GeSiCSn in P3m1, under -3% of biaxial strain in the (0001) plane (on the ordered crystal's own axes) by PBEsol -> a-axis length 3.594 angstrom, c 6.252 angstrom
Mg2Cd3Te5 in Cm by PBEsol -> a-axis length 7.935 angstrom, b-axis lattice constant 4.582 angstrom, c 18.82 angstrom
ordered Hg0.5Zn0.5O in R3m, N on the O site (4-fold site), 7.14% N by PBEsol -> a-axis length 3.317 angstrom, c 17.76 angstrom, average bond length at the dopant site (4 nearest neighbors) 1.997 angstrom, change in average atomic volume -0.426 %
HfTa2Nb2C5 in Cm by PBEsol -> a-axis length 9.999 angstrom, b-axis lattice constant 4.476 angstrom, c 7.070 angstrom
2H-Si0.5Ge0.5, As on the Ge site, 1 in 18 by r²SCAN -> a-axis length 3.911 angstrom, c 6.431 angstrom, average bond length at the dopant site (4 nearest neighbors) 2.436 angstrom, change in average atomic volume 0.101 %
NiAs-type PtBi in P63/mmc by PBEsol -> a-axis length 4.363 angstrom, c 5.483 angstrom; vs expt.: a = 4.315, c = 5.49 Å (NiAs type)
niobium monophosphide in I41md, W on the Nb site, 1 in 18 by r²SCAN -> a-axis length 3.327 angstrom, c 11.45 angstrom, average bond length at the dopant site (6 nearest neighbors) 2.506 angstrom, change in average atomic volume -0.565 %
Co3NiSi8 in I4/mmm by PBE -> a-axis length 5.366 angstrom, c 10.75 angstrom
HfSiC2 in P3m1, Al on the Si site (site 1 of 2), 1 in 18 by r²SCAN -> a-axis length 3.314 angstrom, c 11.05 angstrom, average bond length at the dopant site (4 nearest neighbors) 2.093 angstrom, change in average atomic volume 0.382 %
Bi3Te2Se in P3m1 by PBE+D3(BJ) -> a-axis length 4.355 angstrom, c 23.42 angstrom
Zn3S2Se in P21, P substituting for S (site 1 of 2), 1 in 8 by PBEsol -> a-axis length 5.404 angstrom, b-axis lattice constant 5.410 angstrom, c 8.743 angstrom, average bond length at the dopant site (4 nearest neighbors) 2.307 angstrom, change in average atomic volume 0.061 %
BaPtSb in P-6m2 by r²SCAN -> a-axis length 4.568 angstrom, c 4.956 angstrom; vs expt.: a = 4.535, c = 4.884 Å